DFT results

[HSE03] chalcopyrite Ga0.5Al0.5As: calculated Eg^dir = 1.935 eV
[r2SCAN] Rb2PdF6 [Fm-3m]: calculated Eg^dir = 2.712 eV
[GW (G₀W₀@PBEsol)] zinc-blende GaP [F-43m], at 2 GPa: calculated Eg^dir = 2.938 eV [lab value: GaP (zincblende, F-43m) at ambient pressure: smallest direct gap 2.78 eV (300 K)]
[GW (G₀W₀@PBEsol)] tetragonal Al2AsGaSb2 [No. 119]: calculated Eg^dir = 1.043 eV
[optB88-vdW] tetragonal B3N2P [No. 119], -1% (100) biaxial strain: calculated Eg^dir = 1.711 eV
[LDA] hexagonal AlLaO3 [No. 187]: calculated Eg^dir = 2.160 eV [lab value: AlLaO3 (R-3c): band gap 5.6 eV (single crystal, optical measurement)]
[LAK] tetragonal Pb2S3Sn [No. 139], cell parameters taken from Pb2SnSe3: calculated Eg^dir = 0.801 eV
[r2SCAN] trigonal ordered Mg0.5Zn0.5O [No. 156], +4.5% [0001] uniaxial strain, lateral dimensions fixed: calculated Eg^dir = 2.146 eV [lab value: Mg0.5Zn0.5O (alloy, P63mc): band gap 4.5 eV (film)]
[WC] zinc blende BN, at 16 GPa: calculated Eg^dir = 9.038 eV [lab value: BN (hexagonal (layered), P63/mmc): smallest direct gap 6.42 eV (film, 300 K, photocurrent excitation spectroscopy)]
[PBEsol] rhombohedral Se2TlY [No. 166]: calculated Eg^dir = 1.719 eV
[PBE0] cubic AsLi3 [No. 225]: calculated Eg^dir = 4.053 eV
[HSE06@PBE] tetragonal Ba2BeN2 [No. 139]: calculated Eg^dir = 1.749 eV
[optB86b-vdW] tetragonal ordered Ga0.5Al0.5N [No. 129]: calculated Eg^dir = 2.269 eV
[PBEsol] delafossite CuGaO2 [R-3m]: calculated Eg^dir = 1.650 eV [lab value: CuGaO2 (Pna21): band gap 1.47 eV (powder, diffuse reflectance absorption edge)]
[GW (G₀W₀@PBE)] antifluorite Li2Te: calculated Eg^dir = 4.535 eV
[GW (G₀W₀@PBE)] zinc blende CdS [No. 216], +2.4% (001) biaxial strain: calculated Eg^dir = 1.781 eV [lab value: unstrained CdS (sphalerite, F-43m): band gap 2.42 eV (298 K)]
[PBEsol] rhombohedral ordered Ga0.25Al0.75As [No. 160]: calculated Eg^dir = 1.153 eV [lab value: Ga0.25Al0.75As (alloy, F-43m): smallest direct gap 2.42 eV (300 K, Schottky barrier photoresponse)]
[HSE06@PBE] GaAl2BN4 [I-42m], +1.6% biaxial strain in the (100) plane: calculated Eg^dir = 4.302 eV
[r2SCANh] ScInN2 [P-4m2], +2.4% uniaxial strain along [001], other dimensions held: calculated Eg^dir = 2.856 eV
[HSE06@PBE] tetragonal MgO4S [No. 82]: calculated Eg^dir = 7.447 eV
[PBEsol] zinc blende AlSb: calculated Eg^dir = 1.465 eV [lab value: smallest direct gap 2.2 eV (zincblende, 300 K)]
[r2SCAN] Mg3Sb2 [P-3m1], +1.5% biaxial strain in the (0001) plane: calculated Eg^dir = 1.447 eV
[B3LYP] zinc blende AlP [No. 216]: calculated Eg^dir = 4.633 eV [lab value: smallest direct gap 3.6 eV (298 K, at zone centre)]
[PBE] villiaumite (FNa), at 4.5 GPa: calculated Eg^dir = 6.737 eV [lab value: FNa (Fm-3m) at ambient pressure: optical gap 10.71 eV]